First-principles data

Zr₃AlC (space group Pm3̄m) / DFT-LDA / formation enthalpy -0.57 eV per atom
HfC2 (space group P6/mmm) / DFT-LDA / cell volume per atom 9.0 Å³/atom
LaTlO3 (space group P63/mmc), on the lattice of LaInO3 / r2SCAN+D3(BJ) (remark: without LO-TO splitting) / top zone-centre optical mode 618 1/cm
CsRbCd₂P₂ (space group P4mm), +1.6% biaxial strain in the (001) plane / r²SCAN (remark: without LO-TO splitting) / top zone-centre optical mode 235 1/cm
CaGaAlS₄ (space group P4/nbm) / GGA-PBEsol / computed Eg (direct) 2.446 eV
Pd₂InGa (space group P4/mmm) / SevenNet-l3i5 (machine-learned potential) / K0 121 GPa
Ca₂Au (space group Cmce), -0.5% uniaxial strain along [100] / HISS (remark: without LO-TO splitting) / top zone-centre optical mode 175 1/cm
SrScAgS₃ (space group Cmcm) / MACE-MPA-0+D3(BJ) (machine-learned potential) (remark: without LO-TO splitting) / top zone-centre optical mode 327 1/cm
CaGa₂S₂Se₂ (space group Cccm) / GGA-PBEsol / electron effective mass m* 0.43 m0
In₂Ga₂N₃As (space group Pmm2), +3.6% biaxial strain in the (010) plane / HSE03 / mean density of states in a window of roughly ±0.2 eV centred on EF 0.102 states/eV per atom / elastic strain energy 28.60 meV per atom / mean in-plane stress (negative in compression) 7.635 GPa
Tl₅Cl₂Br₃ (space group C2/m) / BEEF-vdW / cell volume per atom 39.2 Å³/atom
KNbS₂ (space group P6₃/mmc) / HSE / computed Eg (direct) 1.602 eV
Sn₄SSeTe₂ (space group Pmm2) / GGA-PBEsol (remark: without LO-TO splitting) / top zone-centre optical mode 160 1/cm
MgScPtAu (space group F-43m) / AM05 (remark: doubtful: it includes the strain energy of another functional's geometry) / formation enthalpy -0.88 eV per atom
wurtzite GaN (space group P63mc) / GGA-PBEsol / cell volume per atom 11.4 Å³/atom [observed: volume 11.52 Å³/atom (diffraction)]
Ag₂CaPbCl₆ (space group R3) / HSE06+BSE / lowest direct exciton binding energy 0.744 eV / RI at 589 nm (incl. excitons) 2.071
wurtzite BN / DFT-LDA / computed E_gap 4.96 eV [observed: BN (phase not stated): band gap 6.4 eV (300 K, indirect)]
Lu2SSeH2 (space group P-3m1) / r²SCAN / computed Eg (direct) 2.338 eV
Ca₃In₂O₆ (space group I4/mmm) / DFT-LDA / electron effective mass m* 0.30 m0
SrCaPd₂Au₈ (space group Imm2) / WC / mean density of states in a window of roughly ±0.4 eV centred on EF 0.278 states/eV per atom
Ba₄Cu (space group Pm3̄m), on the lattice of Ba4Pt / r²SCAN (remark: doubtful) / total EPC strength λ 0.245 / mean free path le of conduction electrons at 300 K 5.599 nm
Cd5ZnS2Te4 (space group P3m1) / PET-OMAD-S (machine-learned potential) (remark: without LO-TO splitting) / top zone-centre optical mode 296 1/cm
ScNbO₄ (space group Cmc2₁) / GGA-PBEsol (remark: without LO-TO splitting) / top zone-centre optical mode 941 1/cm
InAl₃P₃As (space group P3m1), on the lattice of GaAl3P3As / r2SCAN+D3(BJ) / minimum optical phonon frequency ω_min at the Γ point (imaginary modes negative) 51.89 1/cm / average ε∞ 7.894 / isotropically averaged refractive index n(λ → ∞) 2.810 / signed birefringence (nε − nω) 0.084
Zn₃SSeTe (space group Imm2) / Stillinger-Weber (force field) / modulus of rigidity (Hill average) 34.41 GPa / aggregate Young's modulus Y (VRH) 91.11 GPa / Voigt-Reuss-Hill Poisson ratio ν_VRH 0.324 / vL (polycrystal) 5.118 km/s / polycrystalline shear wave velocity 2.611 km/s / Debye temperature from elastic constants 302.6 K
Ga₄PAs₃ (space group Pm) / GGA-PBEsol (remark: without LO-TO splitting) / top zone-centre optical mode 348 1/cm
YNbN₂ (space group P6₃/mmc) / optB86b-vdW / formation enthalpy -1.71 eV per atom
CdZnHg₂STe₃ (space group Amm2), -1.6% biaxial strain in the (001) plane / r²SCAN / minimum optical phonon frequency ω_min at the Γ point (imaginary modes negative) 17.95 1/cm
HfTa₂NbC₄ (space group Pmmm) / HISS / computed E_gap 0.00 eV
Mo3SSe4Te (space group Cm), -3.6% biaxial strain in the (100) plane, other dimensions held / r2SCAN+D3(BJ) / mean in-plane stress (negative in compression) -7.188 GPa
AgInSTe (space group I212121) / r2SCAN-L / hole effective mass (harmonic mean over directions) 0.231 m0
Sc₃AuGa₂AlGe₂ (space group Amm2) / r²SCAN / formation enthalpy -0.69 eV per atom